Simulation summary

At the r2SCAN+rVV10 level, the (31-1) surface of GeI2Br2 (C2/c) shows a surface energy of 0.1 J/m2. According to r2SCAN+U, NaV2O5 (Pmmn) has a density of 3.49 g/cm³ and an energy above competing phases of -4 meV/atom. When NaV2O5 (α', Pmn21) is measured, the density is 3.42 g/cm³ (directly measured density). At the r²SCAN level, ScTi2Co3 (P4/mmm) shows a bulk modulus of 141 GPa. At the r²SCAN level, Hf₄C₂O (C2/m, #12) shows a density of 12.89 g/cm³, an energy above competing phases of 77 meV/atom, a cohesive energy of 7.62 eV/atom and a states at Fermi level of 0.34 per eV per atom. At the r2SCAN+U level, BaSrFe4O7 (Cc) shows an energy of formation of -2.1 eV/atom. At the HSE06 level, BeBaSiO₄ (Cm, #8) shows a computed band gap of 6.3 eV. According to HSE06, chalcopyrite CdGeP2 (I-42d) has a net moment of 0.0 μB/atom. At the r²SCAN level, Ag₂LiCl₃ (P3̄m1, #164) shows a volume of 20 Å³/atom. At the r²SCAN level, ScY₅N₆ (C2/m, #12) shows a bulk modulus of 174 GPa. At the r²SCAN level, the (114) face of ZnHgMg₂S₄ (I4̄2m, #121) shows a surface energy of 0.6 J/m2. At the HSE06 level, AlV3O9 (C2/c) shows a computed least direct gap of 4.04 eV, a density of 2.82 g/cm³ and an energy above competing phases of -11 meV/atom. According to r2SCAN+U, MnF2 (Fm-3m) has a volume of 12 Å³/atom. Experimentally, MnF2 (P42/mnm) has a volume of 13.10 Å³/atom (diffraction). At the r²SCAN level, the (201̄) face of Ta₂CrS₆ (C2/m, #12) shows a surface energy of 0.0 J/m2. At the r²SCAN level, Mn₂Si (P6₃/mmc, #194) shows an energy of formation of -0.3 eV/atom. According to PBEsol, MnLaSi₂ (Cmcm, #63) has an energy of formation of -0.6 eV/atom. At the r²SCAN level, FeCo10B3 (Fm-3m) shows a largest atomic moment of 3.12 μB, a magnetisation of 1.47 T, a size of the spin polarisation at Fermi level of 68 % and a lead of parallel spins over the best other order of 96 meV per magnetic atom. According to derived from r2SCAN and from AFQMC on cohesion (with the RPA's size correction), SrGeTeO₆ (P312, #149) has a cohesive energy by AFQMC per volume of 0.3498 eV/Å³. At the r2SCAN+U level, V₂FeAg₂KO₈ (P3̄, #147) shows a largest atomic moment of 4.03 μB, a magnetisation of 0.00 T and a lead of parallel spins over the best other order of -1 meV per magnetic atom. When it is measured, the ordered moment is 3 μB (for Fe, 1.5 K, neutron powder diffraction). At the r²SCAN level, GaHf₂Si (P2₁/m, #11) shows a density of 10.68 g/cm³, an energy above competing phases of -19 meV/atom, a cohesive energy of 5.81 eV/atom and a states at Fermi level of 0.38 per eV per atom. At the r²SCAN level, ZnPdCa (Pnma, #62) shows a shear modulus of 25 GPa and a Young's modulus of 67 GPa. At the r²SCAN level, the (210) face of PtTi₆Sb (Pm3̄, #200) shows a work function of 3.8 eV. At the AFQMC on cohesion (against r2SCAN) level, Zr2N2S (P-3m1) shows a correction by AFQMC to the cohesive energy of 0.23 eV per atom. At the r2SCAN+rVV10 level, HgMg₂Te₃ (Cc, #9) shows a density of 5.17 g/cm³, an energy above competing phases of 12 meV/atom and a cohesive energy of 2.71 eV/atom. At the PBEsol, quasi-harmonic to first order level, AuScGe (P6₃mc, #186) shows a mean linear thermal expansion at 300 K by PBEsol of 12.3 10⁻⁶/K, a mean linear thermal expansion from 300 to 1000 K by PBEsol of 12.7 10⁻⁶/K, a mean Grüneisen parameter at 300 K by PBEsol of 1.86 and a thermal pressure coefficient at 300 K by PBEsol of 4.03 MPa/K. According to r2SCAN+U, VSc₃O₆ (Ia3̄, #206) has a computed band gap of 1.8 eV. At the r2SCAN+rVV10 level, the (101̄) face of Si₂BP (Cc, #9) (remark: may be polar) shows a surface energy of 1.7 J/m2. At the r²SCAN level, Fe₄YGe₂ (Pnnm, #58) (no spin) shows a density of 7.94 g/cm³, a cohesive energy of 4.28 eV/atom and a states at Fermi level of 1.554 per eV per atom. According to r²SCAN, Zn₂BO₄H (P2₁, #4) has a net moment of 0.0 μB/atom. At the r2SCAN+rVV10 level, K₂Rb₂OI₂ (I4/mmm, #139) shows a bulk modulus of 17 GPa. According to r²SCAN, the (101) face of Ta₂BC (Cmcm, #63) has a work function of 4.0 eV. At the HSEsol level, SrAg3F6 (Cmmm) (remark: the magnetic order is undecided) shows a net moment of 0.0 μB/atom. At the PBEsol level, IrGe (Pnma, #62) shows a shear modulus of 65 GPa and a Young's modulus of 174 GPa.